Q: What does DFT-LDA give for Ca1 Cs1 F2 H1 (P4/mmm, No. 123)?
A: The volume is 17.3 Å³/atom.

Task: estimate the r2SCAN meta-GGA result for Br substituting for I in a sheet of Ca2MnI6 (1 in 24).
Answer: calculated widest gap near the Fermi level 3.078 eV and calculated gap between filled and empty levels 3.078 eV

Task: estimate the AM05 result for Pd2 Y3 Zn1 (P-3m1, No. 164).
Answer: density of states within about 0.4 eV of the Fermi level 0.698 states/eV per atom

Task: estimate the DFT-LDA result for the (11-20) surface of SrAu3 (R-3m) (9.3 Å film) (remark: doubtful: it includes the strain energy of another functional's geometry).
Answer: surface energy 0.98 J/m2

Task: estimate the BEEF-vdW result for Cu1 Ga1 Mn1 (P-6m2, No. 187).
Answer: density of states within about 0.2 eV of the Fermi level 0.484 states/eV per atom, mean Fermi velocity 4.623 10⁵ m/s, spin polarisation near the Fermi level -25.17 % and largest spin moment on one atom 2.985 μB

Q: What does HSE06 hybrid DFT give for neutral tin on the chromium site (Sn_Cr) in Cr4 Se8 Sn1 (F-43m, No. 216) (26-atom cell)?
A: The density of states within about 0.4 eV of the Fermi level is 0.100 states/eV per atom, the spin polarisation near the Fermi level is -32.27 %, the net spin moment of the cell is 20.16 μB and the largest spin moment on one atom is 3.081 μB.

Task: estimate the rev-vdW-DF2 result for C3 W4 (R-3m, No. 166).
Answer: density of states within about 0.4 eV of the Fermi level 0.497 states/eV per atom

Q: What does r2SCAN meta-GGA give for Be1 Ge1 Na2 Se4 (I-4, No. 82)?
A: The lattice constant a is 6.563 Å and the lattice constant c is 8.982 Å.

Q: What does DFT (PBEsol) give for neutral carbon on the nitrogen site (C_N) (site 2 of 2) in ordered Hf3.5Ti0.5C3N (Cm, No. 8) (32-atom cell, from the pure elements)?
A: The formation energy is 1.95 eV.

Task: estimate the AM05 result for a (10-10) surface slab of Ge1 Ni6 Zn2 (about 12 Å thick (on the ordered crystal's own axes)).
Answer: density of states within about 0.2 eV of the Fermi level 0.861 states/eV per atom

Q: What does HISS+SOC give for the (001) facet of F1 I1 Rb1 (I4/mmm, No. 139) (10.3 Å film) (remark: doubtful: it includes the strain energy of another functional's geometry)?
A: The surface energy is 1.27 J/m2.

Task: estimate the r2SCAN meta-GGA result for the (100) facet of Mn1 Pd10 (C2/m, No. 12) (13.4 Å film).
Answer: work function 4.76 eV

Task: estimate the r2SCAN meta-GGA result for a 2D sheet of Cl1 S3 Se8 Zr6 (middle pair) (remark: doubtful).
Answer: net spin moment of the cell 0.492 μB, largest spin moment on one atom 0.050 μB and interaction energy of the pair (negative for attraction) 0.187 eV

Q: What does AM05 give for an yttrium substitutional on bismuth (Y_Bi) in anti-ThCr2Si2-type La2BiO2 (1 in 5)?
A: The density of states within about 0.4 eV of the Fermi level is 0.228 states/eV per atom.

Task: estimate the HSE06 hybrid DFT result for the neutral lanthanum vacancy (V_La) (site 3 of 4) in La4 Lu1 O9 Y1 (Cm, No. 8) (30-atom cell).
Answer: calculated widest gap near the Fermi level 2.587 eV, calculated gap between filled and empty levels 2.262 eV, net spin moment of the cell 3 μB and largest spin moment on one atom 0.717 μB

Task: estimate the DFT (PBEsol) result for N2 Sc1 Y1 (I41/amd, No. 141).
Answer: formation energy -1.89 eV/atom

Q: What does HSE06 hybrid DFT give for a boron substitutional on germanium (B_Ge) in Ca2 Ge1 O4 (Fddd, No. 70) (1 in 4)?
A: The calculated widest gap near the Fermi level is 3.695 eV, the calculated gap between filled and empty levels is 1.031 eV, the net spin moment of the cell is 1 μB and the largest spin moment on one atom is 0.220 μB.

In experiments on Au1 Ge2 In3 Yb3 (P-62m), the volume is 22.77 Å³/atom (293 K, diffraction).
Task: estimate the r2SCAN meta-GGA result for Au1 Ge2 In3 Yb3 (P-62m, No. 189).
Answer: volume 22.8 Å³/atom

Task: estimate the HSE06 hybrid DFT result for Be1 Te5 Zn4 (I-4, No. 82).
Answer: volume 27.5 Å³/atom

Task: estimate the HISS result for the (110) facet of K3 Nb1 Se2 Te2 (Fmm2, No. 42) (12.1 Å film).
Answer: calculated smallest direct gap 2.420 eV

Q: What does DFT-LDA give for Au substituting for Co in Nb2Fe3Co (R-3m) (1 in 4)?
A: The density of states within about 0.4 eV of the Fermi level is 1.518 states/eV per atom, the spin polarisation near the Fermi level is -3.95 %, the net spin moment of the cell is 13.19 μB and the largest spin moment on one atom is 1.224 μB.

Task: estimate the optB86b-vdW result for the (100) facet of Ag1 Mg6 Rh1 (I4/mmm, No. 139) (11.4 Å film).
Answer: work function 4.04 eV

Task: estimate the DFT-LDA result for a neutral Na-on-Al antisite in Cs2NaAlF6 (Fm-3m) (40-atom cell, from the pure elements) (remark: doubtful: it includes the strain energy of another functional's geometry).
Answer: formation energy 10.98 eV

Task: estimate the DFT (PBEsol) result for ordered Hf0.25Zr0.75TiGe (Amm2, No. 38).
Answer: calculated band gap 0.00 eV

Task: estimate the MS-PBEl result for neutral carbon in an interstitial position (C_i) in Ge3 Ir4 Mg1 Sr2 (P-4m2, No. 115) (30-atom cell, from the pure elements) (remark: doubtful: it includes the strain energy of another functional's geometry).
Answer: formation energy 1.88 eV

Q: What does DFT-LDA give for As3 Ge1 Te4 Y8 (R-3m, No. 166)?
A: The density of states within about 0.4 eV of the Fermi level is 0.339 states/eV per atom.

Q: What does r2SCAN meta-GGA give for the (11-20) facet of ordered Cd0.5Hg0.5S0.5Se0.5 (P3m1, No. 156) (4.2 Å film)?
A: The electron affinity is 3.87 eV.

Q: What does HSE06 hybrid DFT give for the neutral polonium vacancy (V_Po) in Li1 Na1 Po1 (P4/nmm, No. 129) (24-atom cell, from the pure elements) (remark: doubtful: it includes the strain energy of another functional's geometry)?
A: The formation energy is 3.70 eV.

Task: estimate the r2SCAN meta-GGA result for neutral selenium on the tellurium site (Se_Te) (site 6 of 7) in ordered Sn0.125Ge0.875Se0.125Te0.875 (P1, No. 1) (32-atom cell, from the pure elements) (remark: doubtful: it includes the strain energy of another functional's geometry).
Answer: formation energy -0.29 eV

Q: What does N12 give for a cadmium substitutional on copper (Cd_Cu) in Cu1 Rb2 Se4 Ta1 (P-1, No. 2) (1 in 4) (remark: doubtful: it includes the strain energy of another functional's geometry)?
A: The substitution energy is 1.41 eV.

Q: What does DFT (PBEsol) give for As substituting for S (3-fold site) in HfSnS2Se2 (C2) (1 in 8)?
A: The substitution energy is 1.55 eV.

Q: What does r2SCAN+SOC give for neutral hydrogen in an interstitial position (H_i) in As3 Ge3 La10 (P31m, No. 157) (48-atom cell, from the pure elements) (remark: doubtful: it includes the strain energy of another functional's geometry)?
A: The formation energy is -1.11 eV.